| Compound | Symmetry | Case | experiment | Functional | Computed VBM–CBM gap [eV] |
|---|---|---|---|---|---|
| O8 S2 Sc1 Tl1 | P-3m1, trigonal | - | - | MS0 | 5.04 |
| At2 Cl1 Y1 | R3m, rhombohedral | keeping the LaClAt2 lattice | - | r2SCAN+D3(BJ) | 2.07 |
| La4Y3AlO12 (lanthanum yttrium aluminum oxide) | P-1, triclinic | - | - | r²SCAN | 4.72 |
| Al4 C1 N2 O1 | I-42m, tetragonal | - | - | HSE | 3.03 |
| Mg-In compound Mg7In | P-6m2, hexagonal | - | - | DFT-LDA | 0.00 |
| Lu3CuGeS7 | P63 | at 5 GPa | - | GGA-PBEsol | 1.60 |
| Mg-Ta-Pd compound MgTaPd2 | Cmmm, orthorhombic | - | - | GGA-PBEsol | 0.00 |
| Zr-Ir-Co compound ZrIr2Co | P4/mmm, tetragonal | -3.6% (100) biaxial strain, out-of-plane dimension fixed | - | HISS+SOC | 0.00 |
| LuKO2 | R-3m | - | - | HSE | 2.28 |
| V-Cr compound V10Cr | C2/m, monoclinic | - | - | r²SCAN | 0.00 |
| HfNb6C2N5 | Imm2 | - | - | DFT-LDA | 0.00 |
| La-Rh-Zn-Ga compound La3Rh2ZnGa2 | Cm, monoclinic | - | - | GGA-PBEsol | 0.00 |
| In6AlAs7 | R3m | - | - | GW (G0W0 from r2SCAN) | 0.60 |
| rubidium lead trichloride | R-3c, rhombohedral | - | - | GGA-PBEsol | 2.34 |
| Fe-Pd-Pt-Ni compound FePd2PtNi4 | Pmmm, orthorhombic | - | - | HSE | 0.00 |
| rhombohedral Sb2Te3 | R-3m | +1.2% shear strain between [11-20] and [1-100] | unstrained Sb2Te3 (R-3m): band gap = 0.28 eV | evGW0@r2SCAN | 0.34 |